Compound, Symmetry, Case, Theory, Remark, Result, expt.
Si2S3O, C2, "+3% biaxial strain in (010), no Poisson relaxation", HSE12s, -, frequency of the lowest Γ-point optical mode (negative values denote imaginary frequencies) 93.51 cm⁻¹, -
BaSF6, C2, -, DFT-PBEsol, -, theoretical density 3.651 g/cm3; ⟨dNN⟩ 1.946 Å; β (conventional cell) 111.9 °, -
LaBa3O4, C2/m, -, HISS, -, average DOS within approximately ±0.2 eV of the Fermi level 0.210 states/eV per atom; arithmetic mean of the Voigt and Reuss shear moduli 46.02 GPa; Young's modulus (Voigt–Reuss–Hill average) 117.7 GPa; Poisson's ratio νH in the Hill approximation 0.279; aggregate compressional wave velocity VP 4.808 km s⁻¹; vt (polycrystal) 2.663 km s⁻¹, -
In2AsSb, P4/nmm, -, DFT-PBEsol, without LO-TO splitting, ω_max(Γ) 158 cm⁻¹, -
NbLaCaBaO6, I-4, -, DFT-PBEsol, doubtful: the cell and its end members may not have kept one structure, Ba2LaNbO6–Ca2LaNbO6 mixing energy (I4/m endmembers as reference) -10.88 meV per atom, -
MgMoN2, P63/mmc, -, optB88-vdW, -, mean atomic volume 9.9 Å3/atom, "volume 9.68 Å³/atom (298 K, diffraction)"
Zr2YN3, P-3m1, -, AM05, -, average DOS within approximately ±0.2 eV of the Fermi level 0.272 states/eV per atom, -
Te, P3121, -1% uniaxial strain along [0001], PBEsol+D3, doubtful: it relaxed to a cell whose proportions differ from the given one's by over 8%, frequency of the lowest Γ-point optical mode (negative values denote imaginary frequencies) 83.63 cm⁻¹, -
HfTa2W3, Cmm2, -, r2SCAN+SOC, -, average DOS within approximately ±0.2 eV of the Fermi level 0.857 states/eV per atom, -
L12 Pd3Fe, -, at 5 gigapascals, MACE-MPA-0 (machine-learned potential), without LO-TO splitting, ω_max(Γ) 220 cm⁻¹, -
Ag4AuZr, P6/mmm, with the lattice vectors of ZrAuZn4, DFT-r2SCAN, -, frequency of the lowest Γ-point optical mode (negative values denote imaginary frequencies) -86.46 cm⁻¹, -
ScCu3In2O6, P-3m1, -, DFT-HSE06, -, computed energy gap 1.93 eV, -
Ga2CuLiSe4, I-42m, "+1% strain along [100], no Poisson relaxation", DFT-HSE06, -, ⟨dNN⟩ 2.448 Å; shortest center-to-vertex distance in the Li coordination polyhedron 2.494 Å; maximum distance from Li to its first-shell neighbors 2.494 Å, -
BeCaPH, P3m1, -, TASK, -, conduction-band effective mass 0.50 m0, -
Cu2Ag4Sc2B, I4/mmm, -, DFT-r2SCAN, -, theoretical density 7.593 g/cm3; ⟨dNN⟩ 2.317 Å; lattice parameter a 6.046 Å; c-axis length 7.887 Å; mean distance between the Ag site and its first-shell neighbors 2.243 Å, -
InSiTe3, P-31m, +0.8% biaxial strain parallel to (0001), HSE06+D3, -, mean atomic volume 31.7 Å3/atom, -